First-principles data

(100) rutile vanadium(IV) oxide surface, slab thickness = 11.4 Å | BLYP (remark: doubtful) | electron work function 5.68 eV; vs expt.: VO2 (P21/c): work function = 4.81 eV
(010) ordered WGe₀.₅Si₁.₅ surface [Amm2], slab thickness = 4.6 Å | PBEsol | electron work function 4.67 eV
Al2SeS [P3m1], sheet, 2 layers | r²SCAN+D3(BJ) | IP 6.09 eV
magnesium metasilicate [C2/m] | PBEsol | calculated bandgap 4.31 eV; vs expt.: MgSiO3 (enstatite, Pbca): band gap = 8.8 eV (300 K, normal-incidence specular reflectance)
(112̄0) Si₂CGe surface [P6₃mc], slab thickness = 6.9 Å | PBEsol | average nearest-neighbor distance ⟨d_NN⟩ 1.997 angstrom | film thickness t from the outermost nuclear positions 6.872 angstrom | shortest interatomic distance 1.823 angstrom
GeBi₂Te₄ [R3m] | r²SCAN+rVV10 | calculated direct gap E_g,dir 0.431 eV; vs expt.: GeBi2Te4 (R-3m): band gap = 0.2 eV
HfSnS₄ [P2/m], nanosheet, 1-layer slab | rev-vdW-DF2 | calculated direct gap E_g,dir 0.933 eV
Sc₂Ge₂Se₅ [P3̄m1], nanosheet, 2-layer slab | r2SCAN | EA 4.89 eV